Computed values

- titanium ruthenium telluride (TiRuTe) (space group F$\bar{4}$3m, No. 216), +3% biaxial strain in the (111) plane: r2SCAN hole effective mass (harmonic mean over directions) 0.513 mₑ, energy difference ΔE with respect to the unstrained lattice 22.85 meV/atom, mean in-plane normal stress in the tension-positive convention 6.371 GPa
- magnesium titanium oxide (MgTiO$_{3}$) (space group C2/c, No. 15): PBEsol (remark: doubtful) m$_{e}$* 3.32 mₑ
- spinel Y2CdS4 (space group Fd-3m): PBEsol volume 24.6 Å³/atom
- SnGeC2 (space group Cm), +1% biaxial strain in the (001) plane, other dimensions held: HSE06@PBE computed lowest direct bandgap 2.645 eV
- cadmium magnesium zinc telluride (CdMg$_{2}$ZnTe$_{4}$) (space group P$\bar{4}$2m, No. 111): PBEsol computed lowest direct bandgap 1.481 eV
- Co2GaAl (space group P4/mmm), +2% biaxial strain in the (110) plane: PBE unit-cell parameter a 2.885 Å, lattice parameter c 5.856 Å, mass density 7.314 g/cc, mean nearest-neighbour (NN) spacing 2.481 Å, shortest Co–neighbor distance in the first coordination shell 2.479 Å, distance from Co to its farthest first-shell neighbor 2.543 Å
- gallium lutetium aluminum oxide (Ga$_{2}$LuAlO$_{6}$) (space group R3, No. 146), +2% uniaxial strain along [0001], other dimensions held: RPBE computed VBM–CBM gap 3.25 eV
- alpha-AlF$_{3}$ (space group R$\bar{3}$c, No. 167), at 2 GPa: PBE ΔV/V$_{0}$ -5.352 %
- PbSiAs$_{2}$ (space group R3m, No. 160), +1.5% biaxial strain in the (0001) plane: PBE+D3(BJ) energy difference ΔE with respect to the unstrained lattice 2.224 meV/atom, mean in-plane normal stress in the tension-positive convention 0.821 GPa
- scandium molybdenum nitride (Sc$_{3}$MoN) (space group Pm$\bar{3}$m, No. 221): PBEsol lowest zone-center optical phonon frequency (negative if imaginary) 136.5 1/cm
- Ga$_{4}$P$_{3}$Bi (space group P$\bar{4}$m2, No. 115): revPBE (remark: doubtful: it includes the strain energy of another functional's geometry) formation energy from the elements -0.24 eV/atom
- rubidium gold selenide (RbAuSe) (space group Cmcm, No. 63): HSE06@PBE computed lowest direct bandgap 2.848 eV
- MoTe2, sheet: PBEsol average in-plane Young's modulus of the sheet 87.12 N/m
- NaLaRu2O6 (space group I-42m), -0.8% biaxial strain in the (001) plane: PBE (remark: doubtful) electronic density of states near the Fermi level (within about 0.2 eV) 0.399 states/eV per atom, spin polarization near E$_{F}$ -51.42 %
- ScBN$_{2}$ (space group P$\bar{6}$m2, No. 187), on the lattice of AlBN2: rev-vdW-DF2 mean nearest-neighbour (NN) spacing 1.662 Å, ⟨d⟩ from the Sc site to its 3 NNs 1.662 Å
- ordered Hf$_{0.5}$Ti$_{0.5}$O$_{2}$ (space group P2$_{1}$/m, No. 11), at 1.5 GPa: PBE volume 10.9 Å³/atom
- HfZr$_{4}$S$_{5}$Se$_{5}$ (space group P3m1, No. 156), on the lattice of HfTi4S5Se5: PBE+D3(BJ) mean nearest-neighbour (NN) spacing 2.555 Å, ⟨d⟩ from the Zr site to its 6 NNs 2.557 Å
- Mo3WO8 (space group Immm), at 20 GPa: PBEsol unit-cell parameter a 5.281 Å, unit cell dimension b 6.825 Å, lattice parameter c 6.834 Å, mass density 8.085 g/cc, mean nearest-neighbour (NN) spacing 1.924 Å, ⟨d⟩ from the Mo site to its 6 NNs 1.974 Å
- CaMgB8 (space group Pmn21): PET-OMat-S (machine-learned potential) isotropic shear modulus μ (Hill approximation) 120.9 GPa, Young's modulus (Voigt–Reuss–Hill average) 285.6 GPa
- niobium titanium silicide (NbTiSi$_{2}$) (space group Cmmm, No. 65): PBE isotropic shear modulus μ (Hill approximation) 66.44 GPa, Young's modulus (Voigt–Reuss–Hill average) 173.1 GPa
- ordered In$_{0.75}$Al$_{0.25}$P (space group R3m, No. 160): SCAN computed VBM–CBM gap 1.47 eV [expt.: In0.75Al0.25P (alloy, P63mc): band gap 2.05 eV (nanostructure, 300 K, cathodoluminescence)]
- titanium ruthenium oxide (TiRu$_{3}$O$_{8}$) (space group Immm, No. 71), -0.8% biaxial strain in the (001) plane: GFN1-xTB (tight binding) energy difference ΔE with respect to the unstrained lattice 1.496 meV/atom, mean in-plane normal stress in the tension-positive convention -3.123 GPa
- Be2YNbSi2 (space group P-3m1): PBEsol formation energy from the elements -0.60 eV/atom
- palladium cobalt boride (PdCo$_{2}$B) (space group Pnma, No. 62): PBE magnetic moment 0.62 μB/atom